DFT results

Crystal & Symmetry & Case & Theory & Calculated energy band gap [eV] & experiment \\
\hline
InAl2SbAs2 & Imm2 & - & PBEsol & 0.47 & - \\
(112̄0)-oriented LiBC surface & P6₃/mmc & film 6.9 angstroms in thickness & LDA & 1.03 & - \\
BN & P6̄m2 & - & PBE & 4.33 & optical gap 6.04 eV (deep-UV cryogenic micro-photoluminescence of the exciton) \\
(112̄0)-oriented ZnSiN₂ surface & R3m & film 9.1 angstroms in thickness & PW91 & 1.21 & - \\
Mo & Im-3m & (311) surface, 5.7 Å film & PBEsol & 0.00 & bulk Mo (Im-3m): band gap 0 eV (a metal, no gap) \\
InGaS3 & R3c & (11-20) surface, 6.4 Å film & HSE06@PBE & 2.13 & bulk InGaS3 (P61): band gap 2.73 eV (imaging spectroscopic ellipsometry) \\
Ge2TeS & - & sheet & PBE & 1.00 & - \\
(112̄0)-oriented YLuO₃ surface & P6₃/mmc & film 7.3 angstroms in thickness & PBEsol & 2.63 & - \\
HP3-SiS₂ & - & - & GW (G0W0 from PBE) & 4.25 & - \\
Cd2SSe & P3m1 & (11-20) surface, 8.6 Å film & PBEsol+D3(BJ) & 1.61 & - \\
(100)-oriented ZrTiO₄ surface & Pmn2₁ & film 3.9 angstroms in thickness & r2SCAN & 4.73 & bulk ZrTiO4 (alloy, Pbcn): band gap 3.65 eV (diffuse reflectance at room temperature) \\
(0001)-oriented 4H-Ag surface & P6₃/mmc & film 7.1 angstroms in thickness & PW91 & 0.00 & bulk Ag (phase not stated): band gap 0 eV (a metal, no gap) \\
Al₄In₂P₂As₃Sb & Cm & - & PBEsol & 0.76 & - \\
In₂Te₃ & R3̄m & freestanding sheet, 1-layer slab & r2SCAN+rVV10 & 0.00 & bulk In2Te3 (F-43m): band gap 1.0 eV (298 K) \\
KPb & P4/mmm & - & r2SCAN & 0.00 & - \\
SnGeSi₈C₁₀ & P1 & - & HSE06 & 2.17 & - \\
krutaite (CuSe₂) & - & (001) surface plane, film 9.1 angstroms in thickness & PBE & 0.00 & bulk CuSe2 (Pa-3): band gap 0 eV (a metal, no gap) \\
Ba₂PdO₃ & - & (100)-oriented film, t ≈ 10 Å, outermost Ba atoms replaced with Sr & PBE & 0.00 & - \\
SrMgScCd & P4mm & - & LDA & 0.00 & - \\
4H-SnS2 & P63mc & sheet, 5 layers & HSE06@PBE & 1.99 & bulk SnS2 (4-layer polytype, P63mc): band gap 2.22 eV (optical absorption) \\
(001)-oriented Hf₂TiCN₂ surface & I4/mmm & film 20.6 angstroms in thickness & LDA & 0.00 & - \\
CoCuTe4 & P21/c & - & PBEsol & 0.00 & - \\
BaPbZr2O6 & Pmm2 & - & SCAN & 3.84 & - \\
(112̄0)-oriented GeSi₃ surface & R3m & 7.8 Å slab, dangling bonds saturated with H & HSE06@PBE & 1.83 & - \\
WMo2S4TeSe & - & sheet & PBE & 1.69 & - \\
(0001)-oriented GaAs surface & R3̄m & film 6.7 angstroms in thickness & PBEsol & 0.59 & bulk GaAs (phase not stated): band gap 1.43 eV (near room temperature) \\
Mg & R-3m & (0001) surface, 20.8 Å film & LDA & 0.00 & bulk Mg (P63/mmc): band gap 0 eV (a metal, no gap) \\
WS₂ & P6₃/mmc & freestanding sheet, 2 monolayers & rev-vdW-DF2 & 1.41 & WS2 (monolayer, P63/mmc): band gap 2.41 eV (monolayer, 20 K, reflectance contrast spectroscopy) \\
(112̄0)-oriented InAu₂BiSb₂ surface & R3m & film 4.6 angstroms in thickness & PBE & 0.50 & - \\
HfTiGe2 & Amm2 & (010) surface, 7.5 Å film & LDA & 0.00 & - \\
SnGeSi2O8 & P-1 & - & GW (G0W0 from PBEsol) & 4.71 & - \\
InSb & - & (110)-oriented film, t ≈ 9 Å, outermost Sb atoms replaced with P & HSE06@PBE & 0.81 & - \\